{"compound": "MnNiO4Pd2", "space_group": "P2/m, no. 10", "method": "optB88-vdW", "magnetic moment per atom [μB per atom]": 0.52}
{"compound": "AlGaIn2O6", "space_group": "P-6m2, no. 187", "method": "PBE+D3(BJ)", "orientationally averaged effective hole mass (harmonic average) [mₑ]": 1.794, "isotropic shear modulus μ (Hill approximation) [GPa]": 76.42, "VRH Young's modulus [GPa]": 199.8, "elastic modulus C11 [GPa]": 261.4, "elastic modulus C12 [GPa]": 136.2}
{"compound": "Al3As2Sb", "space_group": "Imm2, no. 44", "system": "uniaxial [100] strain of +1.6%", "method": "GGA-PBEsol", "remark": "without LO-TO splitting", "top zone-centre optical mode [1/cm]": 348}
{"compound": "TiSiO4", "space_group": "Pmma", "system": "+0.75% biaxial strain in the (001) plane", "method": "rigid-ion Morse (force field)", "mean atomic volume [A^3/atom]": 20.1}
{"compound": "PbS2Sn", "space_group": "P3m1, no. 156", "method": "rev-vdW-DF2", "mean atomic volume [A^3/atom]": 31.6}
{"compound": "Sc3B5N8", "space_group": "P3m1", "method": "PET-OMat-S (machine-learned potential)", "remark": "doubtful: it includes the strain energy of another functional's geometry", "formation energy per atom [eV/atom]": -0.46}
{"compound": "BAl2N3", "space_group": "P3m1", "system": "at 9 GPa", "method": "HSE06@PBE", "calculated Eg [eV]": 4.35}
{"compound": "ordered CdS0.5Te0.5", "space_group": "Cm, no. 8", "system": "(010) biaxial strain, ε = +3%", "method": "PET-OMAD-S+D3(BJ) (machine-learned potential)", "energy difference ΔE with respect to the unstrained lattice [meV per atom]": 12.23, "⟨σ∥⟩ (tension positive) [GPa]": 2.291}
{"compound": "PtBi2", "space_group": "I4/mmm", "system": "-1% biaxial strain in the (001) plane", "method": "optB88-vdW", "mean atomic volume [A^3/atom]": 26.5, "experiment": "unstrained PtBi2 (Pa-3): volume = 25.08 Å³/atom (diffraction)"}
{"compound": "ordered Sc0.25Ga0.75N", "space_group": "Pm-3m, no. 221", "method": "GFN1-xTB (tight binding)", "mean atomic volume [A^3/atom]": 9.8}
{"compound": "Bi2FeO6Ru", "space_group": "R3, no. 146", "system": "under biaxial strain of -1.5% in the (0001) plane, other dimensions fixed", "method": "GGA-PBEsol", "⟨dNN⟩ [Å]": 2.051, "shortest Bi–X distance (X in the first shell) [Å]": 2.346, "longest Bi–neighbour distance in the first coordination sphere [Å]": 2.424}
{"compound": "silica", "space_group": "I4_1/amd, no. 141", "method": "r2SCAN meta-GGA", "mean atomic volume [A^3/atom]": 8.5, "experiment": "SiO2 (P3221): volume = 12.58 Å³/atom (298 K, diffraction)"}